Simulation summary

PBEsol run on Sm2Mn3Sb4S12 [#12] finished: formation energy from the elements = -0.79 eV/atom
PBEsol run on PrRu4P12 [Im-3] finished: formation energy from the elements = -0.75 eV/atom
PBE run on ceria (CeO2) finished: formation energy from the elements = -3.43 eV/atom; vs experiment: formation enthalpy = -1088.7 kJ/mol, or -3.7612 eV/atom (cerianite, 298.15 K)
r2SCAN+rVV10 run on CsCl-type LuPd [#221] finished: formation energy from the elements = -0.94 eV/atom
PBEsol run on chalcopyrite ZnGeAs2 finished: formation energy from the elements = -0.13 eV/atom; vs experiment: formation enthalpy = -73.2 kJ/mol
vdW-DF2 run on stephanite (Ag5SbS4) finished: formation energy from the elements = -0.19 eV/atom
BEEF-vdW run on Bi3(TeO6)(BO3) [#173] finished: formation energy from the elements = -1.46 eV/atom
RPA run on LiNO3 [#167], on the r2SCAN structure finished: formation energy from the elements = -0.96 eV/atom; vs experiment: formation enthalpy = -481.58 kJ/mol (298 K)
rVV10 run on delta-TiH2 [#225] finished: formation energy from the elements = -0.48 eV/atom; vs experiment: formation enthalpy = -144 kJ/mol (cubic, 298 K)
BLYP run on SrFe2As2 [#139] finished: formation energy from the elements = -0.53 eV/atom
HSE06 run on PrH2 [Fm-3m] finished: formation energy from the elements = -0.71 eV/atom; vs experiment: formation enthalpy = -200 kJ/mol (single crystal, 298 K)
PBE+D3 run on bromellite (BeO) finished: formation energy from the elements = -2.77 eV/atom; vs experiment: formation enthalpy = -611 kJ/mol (from combustion enthalpy of the element)
r2SCAN-L run on Cs2Ag2TiS4 [#132] finished: formation energy from the elements = -1.16 eV/atom
PBEsol run on KY(TeO3)2 [#62] finished: formation energy from the elements = -1.93 eV/atom
PBE+D3 run on ScMn2 Laves phase finished: formation energy from the elements = -0.20 eV/atom
PBE+D3 run on orthorhombic CaZrO3 finished: formation energy from the elements = -3.39 eV/atom; vs experiment: formation enthalpy = -1767 kJ/mol (298 K, Kubaschewski's thermochemical tables)
LAK run on CdP4 [#14] finished: formation energy from the elements = -0.18 eV/atom
r2SCANh run on K2Si4O9 [P63/m] finished: formation energy from the elements = -2.89 eV/atom; vs experiment: K2Si4O9 (phase not stated): formation enthalpy = -4315.8 kJ/mol (298 K)
RPBE run on delta-NaAsSe2 finished: formation energy from the elements = -0.52 eV/atom
r2SCAN+D3 run on Cs2HgSn3S8 [#19] finished: formation energy from the elements = -0.75 eV/atom
r2SCAN+rVV10 run on CsInTe2 [#15] finished: formation energy from the elements = -0.92 eV/atom
r2SCANh run on SiI4 [#205] finished: formation energy from the elements = -0.46 eV/atom; vs experiment: formation enthalpy = -199.2 kJ/mol, or -0.4129 eV/atom (298 K)
HSEsol run on BeTe [F-43m] finished: formation energy from the elements = -0.50 eV/atom
BEEF-vdW, with its ensemble's spread run on NdPt2 [#227] finished: formation energy from the elements = -1.03 eV/atom; vs experiment: formation enthalpy = -293.8 kJ/mol, or -1.015 eV/atom (powder, direct synthesis calorimetry)
PBE+U run on inverse spinel CoFe2O4 [#74] finished: formation energy from the elements = -1.56 eV/atom; vs experiment: CoFe2O4 (cubic, Fd-3m): formation enthalpy = -1088.7 kJ/mol (298 K)
LDA run on rutile CrO2 finished: formation energy from the elements = -2.20 eV/atom; vs experiment: formation enthalpy = -2.04 eV/atom (298 K)
MS2 run on LiTi2O4 spinel finished: formation energy from the elements = -2.97 eV/atom
r2SCAN+D3 run on beta-NaFeO2-type LiInS2 finished: formation energy from the elements = -1.14 eV/atom
vdW-DF-cx run on ReCl3 [#166] finished: formation energy from the elements = -0.82 eV/atom; vs experiment: formation enthalpy = -264 kJ/mol, or -0.684 eV/atom (298 K)
r2SCAN+D4 run on cubic TiBr4 finished: formation energy from the elements = -1.37 eV/atom; vs experiment: formation enthalpy = -619.7 kJ/mol (298 K)
LDA run on double perovskite La2MgTiO6 finished: formation energy from the elements = -3.63 eV/atom
RPBE run on PtCu3 [Pm-3m] finished: formation energy from the elements = -0.14 eV/atom; vs experiment: formation enthalpy = -43.2 kJ/mol, or -0.112 eV per atom